PdK₂Br₄ in P4/mmm, #123, at the lattice parameters of K₂PdCl₄ by PBEsol (remark: doubtful) → static dielectric constant ε0 5.4
Ba2CoP2O8 in C2/m by PBE+U → maximum local spin moment 2.720 μ_B
NiCoRuSi₆ in P3m1, #156 by MACE-MPA-0 (machine-learned potential) (remark: without LO-TO splitting) → top zone-centre optical mode 358 cm^-1
SiGe in R3̄m, #166, (0001)-plane biaxial strain: +2%, cell clamped out of plane by GFN1-xTB (tight binding) → energy difference ΔE with respect to the unstrained lattice 10.03 meV/atom, average in-plane stress (tensile positive) 3.261 GPa
Co₄NaKSe₄ in C2/m, #12 by SevenNet-l3i5 (machine-learned potential) → lowest ω_opt(Γ) (< 0 if imaginary) 11.89 cm^-1
In5GaAs6 in P-4m2 by PET-MAD-S 1.6+D3(BJ) (machine-learned potential) → average volume per atom 27.0 Å³/atom
ZrW₃S₃Se₅ in P3m1, #156 by GFN1-xTB (tight binding) → stiffness matrix element C44 10.87 GPa
As₂S₃, sheet by r²SCAN → IP 5.90 eV
berlinite (AlPO₄), -3% strain applied along the [112̄0] axis by HSE06@PBE → calculated minimum direct band gap 7.756 eV
GdCl₃ in P6₃/m, #176, -1% strain applied along the [0001] axis by PBEsol → magnetization M 1.75 μB/atom; vs experiment: unstrained GdCl3 (P63/m): saturation moment per atom 1.75 μB
Al₂YLaO₆ in P4/mmm, #123 by PBE → average volume per atom 10.7 Å³/atom
ZnPbO₂ in P4/nmm, #129 by PBE+D3(BJ) → CBM effective mass 0.22 m_e
MoP in P6₃/mmc, #194, -3% strain applied along the [11̄00] axis by r²SCAN → calculated VBM–CBM gap 0.00 eV; vs experiment: unstrained MoP (P-6m2): band gap 0 eV (a metal, no gap)
ZrTi3O8 in C2/m, -1% biaxial strain in the (001) plane by LDA → average volume per atom 10.6 Å³/atom
GeSc₂Se₂Te₂ in I4̄m2, #119, -3.6% isotropic strain within the (001) plane by r²SCAN → CBM effective mass 0.42 m_e
AlGa₂YAs₄ in Pm, #6 by AM05 → calculated VBM–CBM gap 0.23 eV
Sn₅MgO₆ in Pm, #6, at 5 gigapascals by TPSS → reciprocal of the direction-averaged inverse hole effective mass 0.759 m_e
AlCuCo in P3m1, #156 by MACE-MPA-0 (machine-learned potential) → stiffness matrix element C44 58.21 GPa
ZrHfBa₂O₆ in P4/mmm, #123, at 3 gigapascals by PBEsol → volumetric change -1.696 %
hexagonal diamond Si in P63/mmc by CHGNet 0.3.0 (machine-learned potential) (remark: without LO-TO splitting) → top zone-centre optical mode 410 cm^-1; vs experiment: highest zone-centre phonon 516 cm⁻¹ (4-layer polytype, powder, Raman at room temperature)
VMgNa₂F₈ in I4̄, #82 by PBE+U → magnetization M 0.08 μB/atom
SnSi₃C₄ in Pmm2, #25 by PET-MAD-S 1.6 (machine-learned potential) → shear modulus (VRH average) 152.3 GPa, Hill Young's modulus EH 361.3 GPa, Poisson's ratio (Voigt–Reuss–Hill average) 0.186, calculated Vickers hardness (empirical relation) 23.00 GPa, polycrystalline P-wave velocity 9.396 km s⁻¹, vt (polycrystal) 5.835 km s⁻¹
Mo₃WO₁₂ in Pm, #6, under uniaxial strain of +1.5% in the [100] direction, other dimensions fixed by rVV10 → mean nearest-neighbour distance 1.783 Å, distance from molybdenum to the closest atom in its first coordination shell 1.689 Å, longest Mo–X distance (X = first-shell neighbor) 2.225 Å
MoW₃Se₆Te₂ in Pmm2, #25 by PBE+D3(BJ) → reciprocal of the direction-averaged inverse hole effective mass 0.979 m_e, shear modulus (VRH average) 42.92 GPa, Hill Young's modulus EH 102.0 GPa, Poisson's ratio (Voigt–Reuss–Hill average) 0.189
MoN in P6₃/mmc, #194 by rev-vdW-DF2 → average volume per atom 10.0 Å³/atom; vs experiment: MoN (P63mc): volume 10.01 Å³/atom (diffraction)
SnMgAg₂Y₂ in P3m1, #156 by PBE → DOS near EF (about ±0.2 eV) 0.858 states/eV per atom
Mo₃W₄ in Fmm2, #42, +1% strain applied along the [010] axis by EAM (force field) → energy difference ΔE with respect to the unstrained lattice 1.796 meV/atom, σ (uniaxial, tension positive) 3.646 GPa
GeSi₃ in R3m, #160, at 1 gigapascals by LDA → calculated minimum direct band gap 1.281 eV
PbGe in F4̄3m, #216, at the lattice parameters of SnGe by PBE → DOS near EF (about ±0.2 eV) 0.148 states/eV per atom
Ag₂KI₃ in Cmcm, #63 by PBEsol → vt (polycrystal) 1.106 km s⁻¹, ΘD (elastic) 111.5 K
Fe7Ni in C2/m by PET-OMat-S (machine-learned potential) → formation energy 0.00 eV/atom
SnPbSc₂O₆ in R3, #146 by r²SCAN → reciprocal of the direction-averaged inverse hole effective mass 2.888 m_e